DFT results

Compound; Symmetry; System; Functional; Result; observed
CsHg₂GaSe₄; I222; (001)-oriented surface, film thickness 4.6 Å; SG4; calculated minimum direct band gap 2.281 eV; -
AgCuAl2S4; I-42m; (100) surface, 13.3 Å film; HSE06 hybrid DFT; calculated minimum direct band gap 1.931 eV; -
trigonal Na₃InCl₆; -; (0001)-oriented surface, film thickness 6.2 Å; DFT (PBEsol); calculated minimum direct band gap 4.073 eV; -
Cd2SSe; P3m1; (11-20) surface, 4.2 Å film; HSE06@PBE; calculated minimum direct band gap 3.113 eV; -
LiTlZnSe2; C2/m; (010) surface, 4.1 Å film; HSE06 hybrid DFT; calculated minimum direct band gap 3.229 eV; -
Hf₅S₇Se₃; Cm; -; r²SCAN+rVV10+SOC; calculated minimum direct band gap 1.182 eV; -
SrO; -; (101̄1) thin film, ≈15 Å thick, O → S substitution at the outermost O sites; HSE12; calculated minimum direct band gap 2.627 eV; -
BaNb₂O₆; C2/m; -; HISS; "calculated minimum direct band gap 5.990 eV; harmonic average of the effective mass of holes over crystal directions 1.340 m₀"; BaNb2O6 (C2221): band gap = 3.77 eV (powder, diffuse reflectance)
FrKCl₂; R3̄m; -; HSE06 hybrid DFT; calculated minimum direct band gap 5.765 eV; -
RbPtO₆I; P312; (112̄0)-oriented surface, film thickness 10.4 Å; HSE06 hybrid DFT; calculated minimum direct band gap 2.288 eV; -
Tl₂Cu₂HfSe₄; C2/m; (010)-oriented surface, film thickness 5.8 Å; HISS+SOC; calculated minimum direct band gap 1.847 eV; -
RbICl; P1̄; (100)-oriented surface, film thickness 9.1 Å; HSE06 hybrid DFT; calculated minimum direct band gap 2.968 eV; -
Bi₂Se₂Te; R3m; two-dimensional crystal, 1 layer thick; HSE06+D3; calculated minimum direct band gap 1.760 eV; bulk Bi2Se2Te (alloy, R-3m): band gap = 0.25 eV (ARPES at 10-80 K)
AuCuF₆; R3̄; (112̄0)-oriented surface, film thickness 10.6 Å; r2SCAN meta-GGA; calculated minimum direct band gap 0.269 eV; -
cubic NaO₃Cl; -; (001)-oriented surface, film thickness 9.9 Å; HISS; calculated minimum direct band gap 7.752 eV; -
CaMgF₄; -; (001) thin film, around 8 Å in thickness, indices relative to the ordered structure's axes, outermost F exchanged for Cl; HSE06 hybrid DFT; calculated minimum direct band gap 6.533 eV; -
SrTl2O2; R-3m; sheet, 1 layer; DFT-LDA; calculated minimum direct band gap 2.258 eV; -
Hf₃ZrSe₆Te₂; Cm; -; HSE06+D3; calculated minimum direct band gap 0.483 eV; -
SrTa₂O₆; C2/m; -; HSE06 hybrid DFT; calculated minimum direct band gap 5.833 eV; SrTa2O6 (orthorhombic, Pnma): band gap = 4.4 eV
K2Pb2Ge2O7; P-3; (10-10) surface, 15.0 Å film; HISS; calculated minimum direct band gap 4.300 eV; -
Ge₂Bi₂S₅; P3̄m1; two-dimensional crystal, 2-layer; LDA (VWN); calculated minimum direct band gap 0.663 eV; -
Cd₃SSe₂; Cc; (010)-oriented surface, film thickness 19.1 Å; HSE06 hybrid DFT; calculated minimum direct band gap 1.940 eV; -
Cd₃Hg₂Se₅; R3m; (112̄0)-oriented surface, film thickness 8.6 Å; AM05; calculated minimum direct band gap 1.215 eV; -
WMoSSe₃; P2/m; two-dimensional crystal, 1 layer thick; r²SCAN+D3(BJ); calculated minimum direct band gap 1.616 eV; -
RbZnI₃; C2/m; (001)-oriented surface, film thickness 17.5 Å; HSEsol; calculated minimum direct band gap 4.248 eV; -
ScTl₅S₄; C2/m; -; rVV10; calculated minimum direct band gap 1.407 eV; -
KNaCdSnS₄; I4̄; (100)-oriented surface, film thickness 13.9 Å; DFT (PBEsol); calculated minimum direct band gap 1.888 eV; -
CuCdAlTe3; Cm; (010) surface, 4.3 Å film; HISS; calculated minimum direct band gap 2.909 eV; -
MgCd3Se3Te; P3m1; (11-20) surface, 4.4 Å film; HISS; calculated minimum direct band gap 3.500 eV; -
Hg₄ZnSe₂Te₃; R3m; (112̄0)-oriented surface, film thickness 4.4 Å; HSE06 hybrid DFT; calculated minimum direct band gap 2.098 eV; -
SrAuAs; P6̄m2; (112̄0)-oriented surface, film thickness 4.4 Å; HSE06 hybrid DFT; calculated minimum direct band gap 0.579 eV; -
PoHgSe2; C2/m; sheet, 3 layers; HSE06+D3; calculated minimum direct band gap 1.250 eV; -